Computed values

Compound	Space group	System	Theory	Volume [Å³ per atom]	experimental value
Ta3O4N	P-6c2	-	r2SCAN	11.9	-
Ba2NiAs2	P21/c	-	r2SCAN	29.6	-
La3Si3Sb	C2/m	-	r2SCAN	28.1	-
Ag2Zn3O4	Pna21	-	r2SCAN	12.9	-
Ca2Mg3CdNiS7	R-3m	-	r2SCAN	18.9	-
TaVMn4	F-43m	-	r2SCAN	13.5	-
CoSiTe4	P2/m	-	r2SCAN+rVV10	25.0	-
Sc3Zr3CoSb2	P-62m	-	PBEsol	20.8	-
Co12Ni10GeB6	Fm-3m	-	r2SCAN	9.7	-
InGaS3	P61	-	r2SCAN+rVV10	23.3	-
Ga4Ge3	C2/m	-	r2SCAN	21.1	-
Zr5NbC5	C2/m	-	r2SCAN	13.8	-
RhSb	Pnma	-	r2SCAN+rVV10	18.4	volume 18.23 Å³/atom (diffraction)
Y3Rh2Sb3	I4/mmm	-	r2SCAN	24.2	-
zirconium tetrafluoride	P-1	NM calculation	r2SCAN+rVV10	13.8	ZrF4 (P42/m): volume 12.04 Å³/atom (293 K, diffraction)
YRhWO6	P21/c	-	r2SCAN	11.8	-
ScCrTaO7	P21/c	-	r2SCAN+rVV10	13.6	-
Ge3MoN4	P-6m2	-	r2SCAN	14.3	-
Ti2GeO5	Pnma	-	r2SCAN+U	11.5	-
HoCdMnScO6	Pc	-	r2SCAN+U	11.2	-
SnS2	I-42d	no spin	r2SCAN+rVV10	27.0	-
ilmenite sodium antimonate	R-3	-	r2SCAN	13.0	volume 12.92 Å³/atom (diffraction)
Sr2MnS3	Pmn21	-	r2SCAN	25.6	-
Li3NbO4	P4122	-	r2SCAN	9.3	Li3NbO4 (C2/m): volume 9.48 Å³/atom (300 K, diffraction)
Cu5InO4	P21/c	-	r2SCAN	13.2	-
Mg6Mo2O9	C2/m	-	r2SCAN+U	10.2	-
Nb2Fe3Zn	P63/mmc	-	r2SCAN+rVV10	13.6	-
TiW2O6	P21/c	-	r2SCAN+U	11.3	-
Nb4P3	I-43d	-	r2SCAN	15.7	-
Cr3O8	P-3	-	r2SCAN+U	13.9	-
Zn6FeGaO9	P63/mmc	-	r2SCAN+U	11.4	-
HfSi3	Cmcm	-	r2SCAN	17.1	-